First-principles data

Q: What does DFT (PBEsol) give for In₄GaBP₆ in Cm, monoclinic?
A: The calculated band gap is 0.3 eV.

Q: What does PET-OMat-S (machine-learned potential) give for Bi₂CoHf₄ in I4/mcm, tetragonal?
A: The bulk modulus is 78 GPa.

Task: estimate the rVV10 result for a nanosheet of SnSe₂ in R-3m, rhombohedral (layer count 2).
Answer: ionization energy 6.1 eV

Q: What does DFT-LDA give for Zn_Pt (7-fold site) in Sn₅Pt₅Nb₄ in P1, triclinic (substituted fraction x = 1/10) (remark: doubtful: the moment doesn't fit the electron count, so bands are partly filled on this k-mesh)?
A: The net spin moment of the cell is 0.547 μB and the largest spin moment on one atom is 0.131 μB.

Task: estimate the r2SCAN meta-GGA result for Al₂La₆O in Fm-3m, cubic.
Answer: density of states within about 0.4 eV of the Fermi level 0.966 states/eV per atom

Q: What does DFT-LDA give for the (11-20) surface of Sr3SSe2 in P-3m1 (6.5 Å film)?
A: The calculated smallest direct gap is 1.050 eV.

Q: What does DFT (PBEsol) give for neutral Si_Pd in Ni₃Pd₂GeSi₃ in Amm2, orthorhombic (36-atom supercell, referenced to the pure elements)?
A: The formation energy is 1.8 eV.

Task: estimate the MACE-MPA-0 (machine-learned potential) result for Br_Se (next to 1 Cd, 2 Pb and 3 Sn) in Sn₂CdPbSe₄ in P2/m, monoclinic (substituted fraction x = 1/16).
Answer: substitution energy -0.3 eV

Task: estimate the HSE12s result for LiO2 in Pbca.
Answer: calculated band gap 2.1 eV

Task: estimate the SevenNet-l3i5 (machine-learned potential) result for Cs2ZnCl5 in P4/mmm.
Answer: elastic constant C44 5.29 GPa, highest zone-centre vibration of the computed cell 188.0 cm⁻¹, Poisson's ratio (Hill average) 0.319, longitudinal speed of sound in a polycrystal 2.228 km/s, transverse speed of sound in a polycrystal 1.148 km/s and elastic Debye temperature 116.6 K

Task: estimate the TASK result for a RhKSe₂(10-10) slab in P-3m1, trigonal (9.9 Å thick film).
Answer: electron affinity 3.1 eV

Q: What does r2SCAN meta-GGA give for a Pd₃Co₄(010) slab in Immm, orthorhombic (8.8 Å thick film)?
A: The work function is 4.6 eV.

Task: estimate the HSE06 hybrid DFT result for TaTiCo4Al10 in C2/m (remark: doubtful: the cell and its end members may not have kept one structure).
Answer: energy of mixing from TiCo2Al5 and TaCo2Al5 in the P2/m structure 0.402 meV/atom

Q: What does PET-OMat-S (machine-learned potential) give for Bi₂AsS in R-3m, rhombohedral?
A: The bulk modulus is 58 GPa.

Task: estimate the BEEF-vdW result for a Sn₄Pb₂S₃Se₃(10-10) slab in P-3m1, trigonal (7.2 Å thick film).
Answer: electron affinity 4.5 eV

Task: estimate the DFT-LDA result for Zr₃SiS₈ in P-3m1, trigonal.
Answer: density of states within about 0.4 eV of the Fermi level 0.212 states/eV per atom, shear modulus (Hill average) 26.11 GPa, Young's modulus (Hill average) 66.28 GPa, elastic constant C11 149.5 GPa, elastic constant C12 35.20 GPa and elastic constant C13 18.56 GPa

Task: estimate the DFT (PBEsol) result for Zr_Ta in W₇Ta in P4/mmm, tetragonal (substituted fraction x = 1/4).
Answer: density of states within about 0.4 eV of the Fermi level 0.405 states/eV per atom

Task: estimate the HSE06 hybrid DFT result for an IrLa₃(100) slab in Pnma, orthorhombic (7.3 Å thick film).
Answer: work function 2.8 eV

Q: What does vdW-DF-cx give for a slab model of the (100) surface of Ni₂Ca₂Ge (ca. 9 Å thick, in the ordered crystal's own setting, outermost Ca sites occupied by Sr)?
A: The work function is 1.1 eV.

Task: estimate the DFT (PBEsol) result for Se_N (5-fold site) in Rb₂N₃I in P4/mbm, tetragonal (substituted fraction x = 1/12).
Answer: net spin moment of the cell 1 μB and largest spin moment on one atom 0.200 μB

Task: estimate the r2SCAN meta-GGA result for ZnMg₂Te₃ in Cc, monoclinic.
Answer: volume 32 Å³/atom

Q: What does HSE06 hybrid DFT give for Pb_Mo (next to 6 Mo and 2 Ta) in Mo₈Ta in I4/mmm, tetragonal (substituted fraction x = 1/24)?
A: The density of states within about 0.4 eV of the Fermi level is 0.457 states/eV per atom.

Q: What does HSE06 hybrid DFT give for Se substituting for N (next to 1 P) in Zn2PN3 in Cmc21 (1 in 18)?
A: The calculated widest gap near the Fermi level is 1.474 eV, the calculated gap between filled and empty levels is 1.132 eV, the net spin moment of the cell is 1 μB and the largest spin moment on one atom is 0.122 μB.
When undoped Zn2PN3 (Cmc21) is measured, the band gap is 4.2 eV (powder, N K-edge X-ray emission and absorption spectroscopy).

Task: estimate the HSE06 hybrid DFT result for WLa₂N₄ in Fddd, orthorhombic.
Answer: calculated smallest direct gap 2.579 eV